DFT results

With r²SCAN+rVV10, we obtain for LuCCl (space group C2/m) a degree of current spin polarization (negative when minority-spin dominated) of 0.0 %, a root mean square Fermi velocity of 7.61 10⁵ m/s, a lowest plasma frequency ω_p along any direction of 0.43 eV, a ρ_0λ of 23.5 10⁻¹⁶ Ω m², a ρ_0λ along the optimal transport axis of 12.4 10⁻¹⁶ Ω m² and a largest principal value of the plasma frequency tensor of 5.76 eV.

Calculations on Li2CdF4 (space group C2/m, No. 12) with rev-vdW-DF2 yield a ΔH_f of -2.7 eV per atom.

Calculations on Na2RhGaH6 (space group Fm-3m) with r²SCAN yield a cell volume per atom of 10 Å^3/atom.

With r²SCAN with independent particles and HSE06's gap, at long wavelengths, we obtain for NaSr2ReO6 (space group I4/m) a Δn(ω→0) in the IPA of 0.006 and a zero-frequency IPA refractive index n(0) of 2.13.

Calculations on Cs6HgSe4 (space group P63mc, No. 186) with r²SCAN+rVV10 yield a piezoelectric d coefficient for hydrostatic loading of 10.5 pC/N, a minimum principal piezoelectric strain coefficient for a field along the polar axis of -17.1 pC/N, a largest shear piezoelectric strain constant of 47.5 pC/N and a maximum thickness-shear electromechanical coupling coefficient k² of 10.7 %.

Calculations on Mn2SeS (space group R-3m) with r²SCAN yield a magnetization M of 0.0 μ_B/atom.

With r²SCAN+rVV10, we obtain for AcCrO3 (space group Pm-3m, No. 221) a largest atom-resolved magnetic moment of 2.31 μ_B, a saturation magnetic polarisation J_s of 0.00 T and a lowest energy among non-FM spin configurations, referenced to FM of -142 meV per magnetic atom.

With r²SCAN+rVV10, we obtain for Li2BiI2 (space group P-3m1, No. 164) a cell volume per atom of 33 Å^3/atom.

With r²SCAN+rVV10, we obtain for Li9Al4 (space group C2/m, No. 12) a density ρ of 1.31 g cm⁻³, an E_compound − E_competing phases of -2 meV per atom, a cohesion energy of 2.43 eV per atom and a density of states at the Fermi level of 0.22 per eV per atom.

With GGA-PBE, we obtain for Rb3InN2 (space group R-3m, No. 166) a density ρ of 3.69 g cm⁻³, an E_compound − E_competing phases of 436 meV per atom and a cohesion energy of 2.20 eV per atom.

With r²SCAN with independent particles and HSE06's gap, where absorption reaches 1 per μm, we obtain for dolomite-type CaSn(BO3)2 (gap: HSE06, wavelength: 589, thickness: 500) (remark: by direct transitions alone, 0.38 eV above the indirect gap) a threshold energy hν for an absorption coefficient of 1 per micron of 6.26 eV.

Calculations on CsCu3O2 (space group P-3m1, No. 164) with HSE yield a cell volume per atom of 23 Å^3/atom. As measured, CsCu3O2 (P-3m1) has a volume of 21.65 Å³/atom (diffraction).